Simulation summary

* In2S3 [Cm], neutral V_In defect, 35 atoms per supercell: hybrid DFT (HSE06) (remark: doubtful) calculated maximum gap around the Fermi energy 1.022 eV; vs experiment: undoped In2S3 (beta, tetragonal, I41/amd): band gap = 2.0 eV (single crystal, optical absorption)
* β-MgMoO4 [C2/m], Au_Mo defect (site 1 of 2), 1 out of 4: DFT (r2SCAN) (remark: doubtful) calculated maximum gap around the Fermi energy 1.624 eV; vs experiment: MgMoO4 (C2/m): optical gap = 4.97 eV (the energy at which the edge's Urbach tails converge, from 100 to 500 K, by optical absorption, on a single crystal)
* Ca3Lu4O9 [R3], S_O defect (site 3 of 3), 11.1% S doping: MS1 calculated maximum gap around the Fermi energy 3.955 eV, calculated occupied-unoccupied gap 3.955 eV
* skutterudite IrP3 [Im-3], Pb substituting for P, 1 in 24: TASK calculated maximum gap around the Fermi energy 0.217 eV, calculated occupied-unoccupied gap 0.000 eV
* Na2AgSbCl6 [R3]: hybrid DFT (HSE06) calculated maximum gap around the Fermi energy 3.369 eV, calculated occupied-unoccupied gap 3.369 eV
* K3ReC4N4O2 [P-1]: hybrid DFT (HSE06) calculated maximum gap around the Fermi energy 4.040 eV, calculated occupied-unoccupied gap 4.040 eV
* Mg2SnSiN4 [P2221], neutral V_Sn defect, 32 atoms per supercell: DD-r²SCANH calculated maximum gap around the Fermi energy 2.363 eV, calculated occupied-unoccupied gap 2.363 eV, M_tot per cell 4 μB, maximum spin magnetic moment on a single atom 0.769 μB
* Na2LaO6I [R-3]: DFT (r2SCAN) calculated maximum gap around the Fermi energy 3.206 eV, calculated occupied-unoccupied gap 3.206 eV
* AgGa2AsSe2 [I-4m2], Ge_Ga defect, 1 out of 10: hybrid DFT (HSE06) calculated maximum gap around the Fermi energy 0.514 eV, calculated occupied-unoccupied gap 0.000 eV
* Sc2In3GaN6 [C2/m], neutral Ga-on-In antisite (site 1 of 2), 36-atom cell: PBE0 calculated maximum gap around the Fermi energy 2.228 eV, calculated occupied-unoccupied gap 2.228 eV
* MgAs2O6 [P-31m], neutral V_O defect, 27 atoms per supercell: hybrid DFT (HSE06) calculated maximum gap around the Fermi energy 2.951 eV, calculated occupied-unoccupied gap 2.951 eV
* Ag2SiS3 [P21/c], Mn substituting for Ag (3-fold site), 1 in 8: DD-PBE0 calculated maximum gap around the Fermi energy 1.118 eV, calculated occupied-unoccupied gap 0.000 eV, M_tot per cell 4 μB, maximum spin magnetic moment on a single atom 3.897 μB